Calculated properties

formula & space group & functional & remark & ΔHf [eV per atom] & expt. \\
\hline
ordered RbAgSe0.5Te0.5 & P-6m2, no. 187 & DFT (LDA) & - & -0.63 & - \\
W3Si5Ge & C2 & DFT-PBEsol & - & -0.29 & - \\
Ta3Ru & Fm-3m & PET-MAD-S 1.6 (machine-learned potential) & - & -0.19 & - \\
BaCdOSe & P6_3mc, no. 186 & MS1 & - & -1.76 & - \\
Li5AgIn2Al4Se12 & I-4, no. 82 & MACE-MPA-0 (machine-learned potential) & - & -0.95 & - \\
Mg2TaN3 & C2/c, no. 15 & optB86b-vdW & doubtful: it includes the strain energy of another functional's geometry & -1.29 & - \\
ScRhIr2 & P4/mmm, no. 123 & r²SCAN+rVV10 & - & -0.65 & - \\
AgLiAl2Se4 & I-4 & hybrid DFT (HSE06) & - & -1.01 & - \\
Ta3NbAsN3 & Cm & DFT (LDA) & doubtful: it includes the strain energy of another functional's geometry & -1.02 & - \\
Na2InSbIBr5 & P1 & mBEEF & doubtful: it includes the strain energy of another functional's geometry & -1.13 & - \\
CuAuAl2S4 & I-4 & DFT-PBEsol & - & -0.72 & - \\
wadsleyite (magnesium orthosilicate) & Imma, no. 74 & DFT (r2SCAN) & - & -3.04 & formation enthalpy -2147 kJ/mol (powder, 298 K, drop-solution calorimetry) \\
Rb2NaP & P6_3/mmc, no. 194 & DFT-PBEsol & - & -0.24 & - \\
Ba6Te2S3Se & C2, no. 5 & PET-OMat-S (machine-learned potential) & - & -1.95 & - \\
ordered In0.5Al1.5NAs & Cm, no. 8 & DFT (LDA) & - & -0.50 & - \\
Hg4RhNi & I4/mmm & hybrid DFT (HSE06) & - & -0.07 & - \\
MgYCu2Ga2 & P-3m1, no. 164 & PET-OMat-S (machine-learned potential) & - & -0.39 & - \\
Pb2WO5 & C2/c, no. 15 & BLYP & doubtful: it includes the strain energy of another functional's geometry & -1.81 & - \\
InGaAlSb3 & Cm, no. 8 & SOGGA & - & -0.03 & - \\
MgAg4Zn2Ga & P4/mmm, no. 123 & DFT (LDA) & doubtful: it includes the strain energy of another functional's geometry & -0.09 & - \\
KMg2Cd2P3 & R-3m, no. 166 & DFT (LDA) & - & -0.46 & - \\
Al5P3BiSb & R3m, no. 160 & BLYP & - & -0.53 & - \\
Ti3Nb3C4N2 & P4mm, no. 99 & hybrid DFT (HSE06) & - & -1.07 & - \\
La2RhPtGa6 & Amm2 & DFT (LDA) & doubtful: it includes the strain energy of another functional's geometry & -0.78 & - \\
MgZr2Al & P4/mmm, no. 123 & MS2 & doubtful: it includes the strain energy of another functional's geometry & -0.20 & - \\
BaSrPBr & R3m, no. 160 & LAK & - & -1.84 & - \\
CaZrRhAl & F-43m, no. 216 & DFT-PBEsol & - & -0.40 & - \\
Rb3ScAl2Sb3H3 & R3 & GAM & - & -0.07 & - \\
BaMgSi & P4/nmm & LAK & - & -0.40 & - \\
SrAgZn2In & Imm2 & AM05 & - & -0.18 & - \\
MgRu2Al3 & P4/mmm, no. 123 & DFT (LDA) & - & -0.50 & - \\
LaCo2SnSi & I4mm, no. 107 & PET-OMat-S (machine-learned potential) & - & -0.52 & - \\